Computed values

* RbVBr6 (F-43m), +3% uniaxial strain along [001]: HSE06 hybrid DFT calculated energy band gap 1.29 eV
* ScTi3Si2 (Fmm2, no. 42): DFT-LDA calculated energy band gap 0.00 eV
* Y4Ag4Se3STe4 (Pm, no. 6), shear strain of +3.6% between the [001] and [010] directions: MN12-SX calculated energy band gap 2.26 eV
* V2WO8 (P1, no. 1): HSE06 hybrid DFT calculated energy band gap 1.56 eV
* La2Sc3GaN6 (Pm, no. 6), in the Y2Sc3GaN6 lattice: DFT (PBEsol) (remark: doubtful: the gap is so narrow that the bands may be crossed or inverted) calculated energy band gap 0.10 eV
* Sn5Pb2Si3 (Imm2, no. 44), biaxially strained by +1% in the (001) plane, cell otherwise fixed: DFT (PBEsol) calculated energy band gap 0.00 eV
* Bi4S2TeSeCl4 (Cm, no. 8): r2SCAN+D3(BJ) calculated energy band gap 1.44 eV
* KMnAs (P4/nmm): DFT-LDA (remark: not the ground state) calculated energy band gap 0.00 eV
* Hf2MoCd (P4/mmm, no. 123), in the Hf2MoIn lattice: HSE12s calculated energy band gap 0.00 eV
* CaTiIrAl (P4/nmm, no. 129): SCAN+rVV10 calculated energy band gap 0.00 eV
* InGaAs2 (P3m1, no. 156), in the InGaSb2 lattice: DFT-LDA calculated energy band gap 0.00 eV; vs observed: Ga0.5In0.5As (alloy, F-43m): band gap 0.72 eV (polycrystal, 300 K, direct, n = 5e16 to 2.5e18 cm-3, photoconductivity)
* ScHfBi (P4/nmm, no. 129): HSEsol calculated energy band gap 0.00 eV
* monoclinic Ga2S3 (Cc), +3.6% biaxial strain in the (001) plane: TASK calculated energy band gap 3.12 eV; vs observed: unstrained Ga2S3 (Cc): band gap 3.2 eV
* AlSe (I4/mmm, no. 139), in the InSe lattice: r2SCAN meta-GGA calculated energy band gap 0.39 eV
* Mg4Sc6HfZr (I4/mmm, no. 139), biaxially strained by +2% in the (001) plane, cell otherwise fixed: HLE17 calculated energy band gap 0.00 eV
* UBi2O6 (P-3m1, no. 164), biaxially strained by +3% in the (0001) plane, cell otherwise fixed: HSE06 hybrid DFT calculated energy band gap 2.88 eV
* Gd2CN2O2 (P-3m1, no. 164): HSE06 hybrid DFT calculated energy band gap 5.00 eV
* AgInMnTe2 (I-4m2, no. 119): HSE06 hybrid DFT calculated energy band gap 0.81 eV
* C6H5N3OS (P21), at 4 GPa: HSE06+D3(BJ) calculated energy band gap 3.35 eV
* BeGa2Te4 (I-4, no. 82), biaxially strained by +2% in the (001) plane, cell otherwise fixed: PBEsol+D3(BJ) calculated energy band gap 1.03 eV
* alpha-Zn3P2, [001] axis strained uniaxially by +1.2%: PBE0@PBE calculated energy band gap 1.82 eV; vs observed: unstrained Zn3P2 (P42/nmc): band gap 1.5 eV (300 K, direct)
* C11H17NO3 (P1, no. 1): r2SCAN+D3(BJ) calculated energy band gap 4.75 eV
* Sr3SiO (Imma, no. 74), (100)-plane biaxial strain: +0.5%: AK13 calculated energy band gap 0.99 eV; vs observed: unstrained Sr3SiO (Pnma): band gap 0.84 eV (powder, diffuse reflectance)
* MnF6 (R-3): HSE06+D3(BJ) calculated energy band gap 1.66 eV
* Ti3NbC2N2 (R-3m, no. 166), external pressure of 3 GPa: WC calculated energy band gap 0.00 eV
* WHfTe4 (Cm, no. 8): r2SCAN+rVV10 calculated energy band gap 0.00 eV
* Si2GeC3 (Cm), -1.6% biaxial strain in the (100) plane: HSE06 hybrid DFT calculated energy band gap 2.46 eV
* BaSi7P10 (P1, no. 1), (001)-plane biaxial strain: -1.6%: PBE0 calculated energy band gap 1.92 eV
* In3BN3P (Cm, no. 8): HSE06 hybrid DFT calculated energy band gap 0.00 eV
* C6H16Al2Cl4N2 (P-1), -1% uniaxial strain along [010]: HISS calculated energy band gap 7.71 eV
* Ba2WO5 (Pnma, no. 62), shear strain of +1.5% between the [001] and [100] directions: CAM-B3LYP calculated energy band gap 7.50 eV; vs observed: unstrained Ba2WO5 (Pnma): band gap 3.9 eV (powder, UV-vis diffuse reflectance)
* C6H12O6Re2S2 (P-1): rVV10 calculated energy band gap 1.94 eV